{"compound": "antifluorite rubidium sulfide", "space_group": "#225", "method": "GW (G0W0@LDA)", "calculated smallest direct gap [eV]": 3.896}
{"compound": "InAlP2", "space_group": "P-4m2", "method": "HSE06@PBE", "calculated smallest direct gap [eV]": 2.538, "expt.": "Al0.5In0.5P (alloy, F-43m): smallest direct gap 2.69 eV (film, 5 K)"}
{"compound": "rock-salt BaTe", "space_group": "Fm-3m", "system": "+1% biaxial strain in the (001) plane", "method": "GGA-PBEsol", "calculated smallest direct gap [eV]": 1.815}
{"compound": "zinc blende aluminum phosphide", "space_group": "#216", "method": "GW (G0W0@LDA)", "calculated smallest direct gap [eV]": 3.991, "expt.": "smallest direct gap 3.62 eV (zincblende, 298 K)"}
{"compound": "SiC", "space_group": "P-6m2", "system": "-0.5% biaxial strain in the (0001) plane", "method": "GFN1-xTB (tight binding)", "remark": "doubtful: it relaxed to a cell whose proportions differ from the given one's by over 8%", "calculated smallest direct gap [eV]": 2.331, "expt.": "unstrained SiC (cubic, F-43m): smallest direct gap 6.0 eV (300 K)"}
{"compound": "BN", "space_group": "F-43m", "system": "+1% biaxial strain in the (110) plane", "method": "GW (G0W0@PBE)", "calculated smallest direct gap [eV]": 10.72, "expt.": "BN (hexagonal (layered), P63/mmc): smallest direct gap 6.42 eV (film, 300 K, photocurrent excitation spectroscopy)"}
{"compound": "sphalerite-type cadmium selenide", "method": "TPSS", "calculated smallest direct gap [eV]": 0.710, "expt.": "band gap 1.7 eV (sphalerite, 300 K, direct)"}
{"compound": "rutile-type magnesium hydride", "system": "+1% [110] uniaxial strain, lateral dimensions fixed", "method": "GGA-PBE", "calculated smallest direct gap [eV]": 4.529}
{"compound": "Rb3Sb", "space_group": "Fm-3m", "system": "on the lattice of K3Sb", "method": "GGA-PBE", "calculated smallest direct gap [eV]": 1.335, "expt.": "unstrained Rb3Sb (β, Fm-3m): band gap 1.0 eV"}
{"compound": "lithium antimonide", "space_group": "#225", "system": "uniaxially strained by +1% along [111]", "method": "HSE06@PBE", "calculated smallest direct gap [eV]": 2.943, "expt.": "Li3Sb (Fm-3m): smallest direct gap 3.1 eV (film, optical)"}
{"compound": "cooperite (platinum(II) sulfide)", "system": "-1% isotropic strain within the (001) plane", "method": "HSE06 hybrid DFT", "calculated smallest direct gap [eV]": 1.760, "expt.": "PtS (tetragonal, B17, P42/mmc): band gap 0.64 eV (polycrystal, thermal gap, p-type)"}
{"compound": "calcium bromide", "space_group": "#58", "system": "constrained to the CaCl2 lattice", "method": "GW (G0W0@PBE)", "calculated smallest direct gap [eV]": 6.790}